DFT results

- AlGaTe<sub>3</sub> (space group Cc, no. 9): LDA (remark: doubtful: it includes the strain energy of another functional's geometry) energy of mixing from Al2Te3 and Ga2Te3 in the Imm2 structure 2.150 meV/atom
- gamma-TiCu (space group P4/nmm, no. 129), biaxially strained by -2.4% in the (100) plane: HSE06 density of states within about 0.2 eV of the Fermi level 0.413 states/eV per atom, mean Fermi velocity 5.001 10⁵ m/s, energy relative to the unstrained cell 10.10 meV/atom, mean in-plane stress, positive in tension -5.009 GPa
- In<sub>2</sub>Al<sub>2</sub>PSbAs<sub>2</sub> (space group Pm, no. 6): PBEsol+D3(BJ)+SOC volume 25 Å³/atom
- TiIrRhIn (space group I-4m2): PBEsol bulk modulus 216 GPa
- aluminium(II) oxide (AlO) (space group Immm, no. 71): LDA volume 12 Å³/atom
- CsRbScInO4 (space group P2/m), on the lattice of CsRbTlInO4: r2SCAN (remark: without LO-TO splitting) highest zone-center phonon frequency 469 cm-1
- InGa<sub>4</sub>P<sub>3</sub>As<sub>2</sub> (space group R3m, no. 160), +1.5% strain applied along the [11-20] axis: LDA volume 22 Å³/atom
- LaGaOSe2 (space group Pca21): SevenNet-l3i5 (machine-learned potential) formation energy -1.8 eV/atom
- RbKNb<sub>2</sub>O<sub>6</sub> (space group I4mm, no. 107): r²SCAN+rVV10 formation energy -2.8 eV/atom
- Be<sub>2</sub>F<sub>3</sub>I (space group Cm, no. 8): rVV10 volume 19 Å³/atom
- Ca<sub>2</sub>Pt<sub>3</sub>Si (space group R-3m, no. 166): HSE06 volume 18 Å³/atom
- NbVF<sub>6</sub> (space group I4/mmm, no. 139): PBEsol formation energy -2.8 eV/atom
- LaAgSi (space group I41md): LDA density of states within about 0.2 eV of the Fermi level 0.792 states/eV per atom
- sodium yttrium oxide (NaYO<sub>2</sub>) (space group R3m, no. 160): PET-OMAD-S (machine-learned potential) volume 14 Å³/atom; vs measured: NaYO2 (C2/c): volume = 13.62 Å³/atom (diffraction)
- CaPd<sub>3</sub>B (space group P4mm, no. 99): HSE06 (remark: without LO-TO splitting) highest zone-center phonon frequency 482 cm-1
- Au<sub>2</sub>GaSb (space group R-3m, no. 166): r²SCAN+SOC density of states within about 0.2 eV of the Fermi level 0.427 states/eV per atom, mean Fermi velocity 10.93 10⁵ m/s